compound; symmetry; system; method; calculated band gap Eg [eV]; measured
W3SiC4; P-43m, cubic; -; revPBE; 0.00; -
LaYO3 (lanthanum yttriate); P3m1, trigonal; (11-20) surface, d_slab = 7.6 Å; HSE06@PBE; 4.28; -
(11-20) ZnCdSeTe surface; R3m, rhombohedral; d_slab = 12.7 Å; PBE0+D3(BJ)-ATM; 2.69; -
Ge5SiN8; R-3m; -; HSE06@PBE; 3.40; -
AlCu5; C2/m, monoclinic; -; DFT (PBE); 0.00; -
WSSe; P-3m1, trigonal; nanosheet, 5L; HSE06@PBE; 0.75; WSSe (P3m1): optical gap = 1.84 eV (film, 1 layer, photoluminescence band centre)
Mg2Cd2HgTeSe4; C2; (100) surface, 9.7 Å film; DFT (PBEsol); 1.11; -
HfO2 (hafnium dioxide); P4_2/nmc, tetragonal; (100) surface, d_slab = 8.9 Å; HSE06@PBE; 4.88; bulk HfO2 (phase not stated): band gap = 5.78 eV
Zn2BeSSe2; P3m1, trigonal; -; DFT (PBEsol); 1.89; -
(001) rock-salt zinc monoxide surface; Fm-3m, cubic; d_slab = 4.3 Å; DFT (PBEsol); 0.80; ZnO (phase not stated): band gap = 3.4 eV (intrinsic, undoped)
B2NP; R3m, rhombohedral; -; DFT (PBEsol); 0.23; -
InGaO3; R3c; -; DFT (PBEsol); 1.67; InGaO3 (β-Ga2O3 type, C2/m): band gap = 3.3 eV (approximate)
Al3Ga2In3P7N; Cm, monoclinic; -; HSEsol; 0.62; -
CaFCl; P3m1; -; HSE06@PBE; 6.43; -
ScAlN2; P3m1; (11-20) surface, 10.0 Å film; hybrid DFT (HSE06); 3.17; -
SnIn; -; (010) thin film, film thickness ~10 Å, {110}-oriented with respect to the parent cubic axes; DFT (PBE); 0.00; -
alpha-cristobalite SiO2; P41212; (001) surface, 8.8 Å film; HSE06@PBE; 5.54; bulk SiO2 (phase not stated): band gap = 8.8 eV
GaAl7Te4Se4; -; nanosheet; PBE0@PBE; 2.81; -
(11-20) AlIn2P2As surface; P3m1, trigonal; d_slab = 8.3 Å; HSE06@PBE; 2.01; -
InScN2; P4/mmm, tetragonal; -; GW (G0W0@PBE); 0.97; -
ThAg2; P6/mmm; (11-20) surface, 4.8 Å film; DFT (r2SCAN); 0.00; -
BaZnOS; Cmcm; (100) surface, 3.9 Å film; HSEsol; 3.78; bulk BaZnOS (Cmcm): optical gap = 3.9 eV (give or take 0.3, at an unstated temperature, by diffuse-reflectance spectroscopy)
(100) CdMg4S5 surface; I-4m2, tetragonal; d_slab = 4.0 Å; PW91; 3.23; -
MgO (magnesium monoxide); -; (0001) thin film, ≈11 Å thick, Mg → Zn substitution at the outermost Mg sites; HSE06@PBE; 3.63; -
(100) Ni2Co3Si10 surface; C2/m, monoclinic; d_slab = 10.8 Å; DFT-LDA; 0.00; -
(010) AlGaIn4N6 surface; Cm, monoclinic; d_slab = 10.2 Å; DFT (r2SCAN); 1.00; -
wurtzite InN; P63mc; (10-10) surface, 9.2 Å film; hybrid DFT (HSE06); 1.00; bulk InN (wurtzite, P63mc): band gap = 0.7 eV (298 K, approximate)
(0001) Hf3Sb surface; P6_3/mmc, hexagonal; d_slab = 10.3 Å; DFT (PBE); 0.00; -
Sn2H; -; nanosheet, outermost H replaced by F; DFT (PBE); 0.00; -
LiGaS2; Pna21; (010) surface, 7.9 Å film; HSE06@PBE; 4.03; bulk LiGaS2 (orthorhombic Pna21): band gap = 4.15 eV (single crystal, optical absorption)
powellite (calcium molybdenum oxide); -; -; DFT (PBEsol); 3.35; band gap = 3.87 eV (powder, optical band gap)
clausthalite (lead monoselenide); -; -; GW (G0W0@PBEsol); 0.72; band gap = 0.26 eV (rocksalt, direct)